Calculated properties

LiBO in Pnma; GGA-PBE; mean atomic volume: 7.2 Å3/atom
Gd$_{2}$UO$_{5}$ in R$\bar{3}$m; r²SCAN; largest atomic magnetic moment: 6.84 μ_B; net magnetization: 0.00 T; ferromagnetic stabilization energy relative to the lowest competing magnetic order: -7 meV per magnetic atom
ordered Sr$_{0.5}$Ca$_{0.5}$O in I4$_{1}$/amd; r2SCAN+rVV10; mass density: 4.32 g/cc; formation energy ΔE$_{cp}$ relative to the most competing phases: 35 meV/atom; cohesion energy: 5.59 eV/atom
SrZrN$_{2}$ in R$\bar{3}$m; GGA-PBE; mean atomic volume: 14.7 Å3/atom
CdMoO7S in P21; r²SCAN; calculated band-gap energy: 3.81 eV
RbLaTi2O6 in Amm2; GGA-PBEsol; calculated band-gap energy: 2.06 eV
Ni6U2O11 in P4/mmm; r2SCAN+U; calculated band-gap energy: 1.59 eV
ZrTiAs in I4/mmm; r²SCAN; formation energy from the elements: -1.10 eV/atom
rock-salt thallium chloride in Fm$\bar{3}$m; r2SCAN+rVV10; mean atomic volume: 32.2 Å3/atom [experiment: TlCl (Pm-3m): volume = 29.68 Å³/atom (diffraction)]
Rb2AgTaSe4 in Fddd; GGA-PBE; calculated band-gap energy: 2.06 eV
K$_{4}$Au$_{2}$O in I4/mmm; r²SCAN; mean atomic volume: 31.9 Å3/atom
Cs$_{2}$CuAlCl$_{6}$ in C2; GGA-PBE; magnetic moment: 0.00 Bohr magnetons per atom
HgGeF6 in R-3; r2SCAN+rVV10; mean atomic volume: 12.9 Å3/atom
Pt$_{2}$PbBi in P$\bar{6}$m2; r²SCAN; mass density: 14.74 g/cc; formation energy ΔE$_{cp}$ relative to the most competing phases: -2 meV/atom; cohesion energy: 4.41 eV/atom; DOS(E$_{F}$): 0.42 per eV per atom
CsPbAs in C2/m; r2SCAN+rVV10; mass density: 5.87 g/cc; formation energy ΔE$_{cp}$ relative to the most competing phases: 44 meV/atom; cohesion energy: 2.77 eV/atom
Bi3Mn4O12(NO3) in P312; r2SCAN+U+rVV10 fit to orders; magnon bandwidth W from a fit to the energies of magnetic configurations: 4 meV; paramagnetic Curie temperature θ$_{p}$ by total-energy mapping of magnetic orders: -23 K; magnon velocity from energy mapping: 1.7 km/s [experiment: Bi3Mn4O12(NO3) (P3): Curie-Weiss temperature = -257 K (magnetic susceptibility)]
WReB in Fddd; r²SCAN; mass density: 17.79 g/cc; cohesion energy: 7.49 eV/atom; DOS(E$_{F}$): 0.38 per eV per atom
HfNb$_{3}$Ge in I4/mmm; r²SCAN; mean atomic volume: 18.3 Å3/atom
Tl2AuTaSe4 in C2; vdW-DF-cx; magnetic moment: 0.00 Bohr magnetons per atom
lithium aluminum disulfide (LiAlS$_{2}$) in R$\bar{3}$m; r²SCAN; mean atomic volume: 15.9 Å3/atom
Zn3As2 in P42/nmc; HSE; calculated direct band gap: 0.31 eV; mass density: 5.59 g/cc; formation energy ΔE$_{cp}$ relative to the most competing phases: 38 meV/atom [experiment: Zn3As2 (I41/acd): band gap = 1.0 eV; Zn3As2 (phase not stated): density = 5.6 g/cm³]
Li$_{5}$Co$_{2}$F$_{12}$ in P312; r2SCAN+U; mean atomic volume: 9.5 Å3/atom
Cr3F8 in P-1; r2SCAN+U; calculated direct band gap: 1.55 eV
ordered LiMg$_{0.5}$Hg$_{0.5}$ in F$\bar{4}$3m; r²SCAN; mean atomic volume: 18.2 Å3/atom
Be$_{2}$PdS$_{3}$ in P4$_{2}$/mmc; r²SCAN; mean atomic volume: 15.9 Å3/atom
cesium tetraiodocadmate (Cs$_{2}$CdI$_{4}$) in Fd$\bar{3}$m; r2SCAN+rVV10; mean atomic volume: 53.4 Å3/atom [experiment: Cs2CdI4 (P21/m): volume = 48.66 Å³/atom (295 K, diffraction)]
Ca2HgTeO6 in P21/c; r²SCAN; formation energy from the elements: -1.96 eV/atom
KTlF$_{4}$ in P3$_{1}$21; HSE; mean atomic volume: 16.3 Å3/atom
MnNbCl6 in P312; r2SCAN+U+rVV10; mass density: 3.01 g/cc; formation energy ΔE$_{cp}$ relative to the most competing phases: 42 meV/atom
MnTe2 in Pa-3; GGA-PBE; mass density: 7.10 g/cc; formation energy ΔE$_{cp}$ relative to the most competing phases: 97 meV/atom; cohesion energy: 3.02 eV/atom; DOS(E$_{F}$): 0.86 per eV per atom [experiment: density = 6.15 g/cm³ (from lattice constant)]
VNi$_{2}$Sb$_{3}$ in Cmcm, double counting: fixed, kelvin: 600; PBEsol+DMFT at 600 K with a fixed double counting, paramagnetic; DMFT bandgap E$_{g}$ in the PM phase: 0.0 eV; effective mass enhancement from dynamical mean-field theory: 1.8; electronic specific heat coefficient γ per formula unit from dynamical mean-field theory: 15.3 mJ/(mol K²); largest long-lived local moment along one axis in paramagnetic DMFT: 1.1 μ_B; maximum instantaneous local moment along a single axis (DMFT): 2.21 μ_B
HgPt$_{2}$I$_{6}$ in P2$_{1}$/c; r2SCAN+rVV10; mass density: 6.98 g/cc; cohesion energy: 2.59 eV/atom